Within GFN1-xTB (tight binding), ZrSe3 (P21/m) (-0.75% uniaxial strain along [100]) is found to have an atomic volume of 21.8 Å³/atom. Experiment gives unstrained ZrSe3 (P21/m) a volume of 23.89 Å³/atom (diffraction).
C40 vanadium disilicide (P6₄22) (-1.5% equibiaxial strain in (101̄0)) was studied in DFT-r2SCAN, where its electronic density of states near the Fermi level (within about 0.2 eV) equals 0.520 states/eV per atom, its E_strain equals 8.972 meV/atom and its mean in-plane normal stress in the tension-positive convention equals -7.958 GPa.
Within PBE+D3(BJ), ordered Ga₀.₅Al₀.₅As₀.₅Sb₀.₅ (R3m) (-1% equibiaxial strain in (0001)) is found to have an E_strain of 2.109 meV/atom and a mean in-plane normal stress in the tension-positive convention of -1.313 GPa.
Within rVV10, VNbS₄ (P6̄m2) (-1.2% equibiaxial strain in (0001)) is found to have an atomic volume of 18.8 Å³/atom.
Within TPSS, molybdenum phosphide (MoP) (Fm3̄m) (remark: doubtful: it includes the strain energy of another functional's geometry) is found to have a total energy with respect to the WC structure type of 700.6 meV/atom.
HfWO4 (P4/mmm) (+1.5% uniaxial strain along [001]) was studied in DFT-PBE, where its electronic density of states near the Fermi level (within about 0.2 eV) equals 0.784 states/eV per atom.
MgAg₂In (Fm3̄m) (-3% strain applied along the [111] axis) was studied in PBE+D3, where its atomic volume equals 19.0 Å³/atom.
Within PBE+D3(BJ), tin dioxide (SnO₂) (P6₂22) is found to have an atomic volume of 22.9 Å³/atom. As measured, SnO2 (P42/mnm) has a volume of 11.92 Å³/atom (diffraction).